HSE06 gives Ca4BiTe2Br (I4/mmm) a calculated bandgap energy of 1.82 eV.
r2SCAN+D3(BJ) gives Bi3S3O2 (I4/mmm) an average volume per atom of 20.5 Å^3/atom. In experiments on it, the volume is 20.31 Å³/atom (diffraction).
AM05 predicts that Li2YBiTe4 (P2/m) has a formation energy from the elements of -0.89 eV/atom.
r²SCAN predicts that Ru3Cu2Al5 (P2/m) has a formation energy from the elements of -0.63 eV/atom.
revTPSS predicts that Ti2Rh (I4/mmm) (-2% uniaxial strain along [001]) has an average volume per atom of 14.8 Å^3/atom.
r²SCAN gives Ir4Mg3In5 (P-43m) a mass per unit volume of 9.453 g/cm^3, a mean nearest-neighbour (NN) spacing of 2.721 Å, a unit cell dimension a of 6.289 Å and a mean bond length between the Ir site and its 8 nearest neighbours of 2.723 Å.
GGA-PBEsol gives KNaZrCl6 (I-4) an average volume per atom of 26.8 Å^3/atom.
r²SCAN gives HfTaNbMo3 (Cmm2) an electron-phonon coupling constant λ of 0.751 and a conduction-electron mean free path at room temperature of 5.312 nm.